Computed values

Compound & Symmetry & Case & Functional & Remark & Result & measured \\
\hline
monoclinic As$_{2}$Ga$_{7}$N$_{2}$P$_{3}$ & #8 & - & LDA & - & CBM effective mass 0.07 m0 & - \\
Hf2Ni2GeSi3 & Pm & +1% uniaxial strain along [100] & PBE & - & near-Fermi-level density of states (DOS, window half-width ≈ 0.2 eV) 0.495 states/eV per atom; E$_{strained}$ − E$_{unstrained}$ 0.759 meV per atom; tension-positive uniaxial stress 1.181 GPa & - \\
tetragonal ordered Hf$_{0.25}$Zr$_{0.75}$O$_{2}$ & #115 & [001] axis strained uniaxially by -3% & GW (G0W0 from PBE) & - & computed lowest direct bandgap 5.424 eV & - \\
orthorhombic ordered CsPbCl$_{1.5}$Br$_{1.5}$ & #25 & - & PBEsol & - & hole conductivity effective mass (directional harmonic mean) 0.172 m0 & - \\
westerveldite (AsFe) & - & biaxially strained by +2.4% in the (010) plane, cell otherwise fixed & LDA & - & computed bandgap 0.00 eV & unstrained AsFe (Pnma): band gap = 0 eV (metallic, no gap) \\
trigonal CGe$_{2}$Si$_{2}$Zr & #156 & - & PBEsol & - & ρ 5.174 g/cm3; average nearest-neighbor distance 2.216 Å; lattice parameter a 3.133 Å; unit-cell parameter c 11.50 Å; average Zr-site bond length (10 nearest neighbors) 2.997 Å & - \\
rhombohedral Li$_{2}$O$_{6}$SZr & #146 & - & PET-OMat-S+D3(BJ) (machine-learned potential) & - & atomic volume 9.2 Å³/atom & - \\
tetragonal O$_{4}$ScTa & #109 & - & HSE06 & - & computed bandgap 4.77 eV & - \\
orthorhombic BIn$_{2}$Sb$_{3}$ & #44 & [001] axis strained uniaxially by +1.2% & r2SCAN & - & near-Fermi-level density of states (DOS, window half-width ≈ 0.2 eV) 0.045 states/eV per atom; E$_{strained}$ − E$_{unstrained}$ 0.822 meV per atom; tension-positive uniaxial stress 0.804 GPa & - \\
cubic Ba$_{2}$LiO$_{6}$Re & #225 & fixed LiSr$_{2}$ReO$_{6}$ cell & r2SCAN & - & Poisson's ratio (Voigt–Reuss–Hill average) 0.301; polycrystalline longitudinal sound velocity 5.650 km s⁻¹; transverse elastic wave velocity in the polycrystal 3.016 km s⁻¹; Debye temperature from elastic constants 437.1 K & - \\
tetragonal CdGa$_{2}$O$_{4}$ & #82 & - & HSE06@PBE & - & computed lowest direct bandgap 3.438 eV & CdGa2O4 (Fd-3m): band gap = 3.5 eV (powder, diffuse reflectance) \\
rhombohedral BaFe$_{2}$O$_{6}$Zr & #146 & - & HSE06 & - & computed lowest direct bandgap 3.533 eV; highest spin magnetic moment among all atomic sites 4.117 μB & - \\
monoclinic ordered Cd$_{0.5}$Zn$_{0.5}$Se$_{0.5}$Te$_{0.5}$ & #6 & -1% (001) biaxial strain & PBE & - & lattice parameter a 7.060 Å; length of lattice vector b 4.315 Å; unit-cell parameter c 7.675 Å; ρ 5.460 g/cm3; average nearest-neighbor distance 2.588 Å; shortest Se–neighbor distance in the first coordination shell 2.481 Å & - \\
Sb2Te3 & - & sheet & LDA & - & lattice parameter a 4.211 Å; average nearest-neighbor distance 2.998 Å; distance between the outermost atomic planes 7.319 Å; shortest Te–neighbor distance in the first coordination shell 2.967 Å; longest Te bond length in the first coordination shell 3.123 Å & - \\
orthorhombic O$_{3}$PbZr & #38 & under 3 GPa pressure & PET-OMat-S (machine-learned potential) & - & lowest optical-branch frequency at the BZ center (negative for an imaginary mode) -66.09 cm-1 & - \\
rhombohedral AlInO$_{3}$ & #155 & [0001] axis strained uniaxially by +2.25% & PBEsol & - & CBM effective mass 0.26 m0 & - \\
monoclinic In$_{3}$N$_{6}$Sc$_{2}$Y & #12 & [010] axis strained uniaxially by +0.8% & PBEsol & - & E$_{strained}$ − E$_{unstrained}$ 0.568 meV per atom; tension-positive uniaxial stress 1.982 GPa & - \\
AuCuAl4 & I422 & -1% uniaxial strain along [001] & EAM (force field) & - & E$_{strained}$ − E$_{unstrained}$ 0.248 meV per atom; tension-positive uniaxial stress -0.458 GPa & - \\
ST12 Ge & - & - & PET-MAD-S 1.6 (machine-learned potential) & - & atomic volume 20.8 Å³/atom & volume = 20.45 Å³/atom (diffraction) \\
orthorhombic In$_{2}$N$_{5}$Sc$_{2}$Y & #65 & - & HSEsol & - & computed bandgap 1.55 eV & - \\
1T-PdTe$_{2}$ & - & - & vdW-DF2 & - & atomic volume 29.9 Å³/atom & volume = 23.90 Å³/atom (113 K, diffraction) \\
cubic ordered Al$_{0.25}$In$_{0.75}$As & #215 & sheared by +1.5% between the [110] and [001] axes & PBE & - & E$_{strained}$ − E$_{unstrained}$ 0.661 meV per atom; stress in shear 0.518 GPa & - \\
Fe3NiN & Pm-3m & at 6 GPa & RPBE & - & total magnetic moment per atom 1.38 μB/atom & Fe3NiN (Pm-3m) at ambient pressure: saturation moment per atom = 1.44 μB \\
trigonal GeHf$_{2}$O$_{6}$ & #164 & - & MACE-MPA-0 (machine-learned potential) & - & heat of formation -2.83 eV atom⁻¹ & - \\
hexagonal AlMoN$_{2}$ & #194 & - & PET-OMat-S (machine-learned potential) & - & C$_{11}$ 512.9 GPa; C$_{12}$ 124.3 GPa; C$_{13}$ 127.3 GPa; C$_{33}$ 765.5 GPa; C$_{44}$ -8.67 GPa & - \\
Sb2STe2 & Cm & - & r²SCAN+D3(BJ) & - & atomic volume 30.7 Å³/atom & - \\
tetragonal AsMg$_{2}$RbSe & #119 & biaxially strained by -1.5% in the (001) plane, cell otherwise fixed & PBEsol+D3 & - & E$_{strained}$ − E$_{unstrained}$ 3.670 meV per atom; avg. in-plane stress (+ = tension) -1.317 GPa & - \\
hexagonal NV & #194 & biaxially strained by -3% in the (0001) plane, cell otherwise fixed & PET-OMat-S (machine-learned potential) & without LO-TO splitting & top zone-centre optical mode 699 cm-1 & - \\
orthorhombic ordered Si$_{0.5}$Sn$_{0.5}$O$_{2}$ & #65 & - & r²SCAN+D3(BJ) & - & heat of formation -2.29 eV atom⁻¹ & - \\
orthorhombic CdCuGa & #47 & - & LDA & - & heat of formation 0.02 eV atom⁻¹ & - \\
YBa2Cu3O7 & Pmmm & +1% biaxial strain in the (001) plane & PBEsol & - & atomic volume 13.1 Å³/atom & unstrained YBa2Cu3O7 (Pmmm): volume = 13.28 Å³/atom (diffraction) \\
orthorhombic ordered MnP$_{0.5}$As$_{0.5}$ & #26 & -1.5% (001) biaxial strain & PBE & - & atomic volume 12.9 Å³/atom & - \\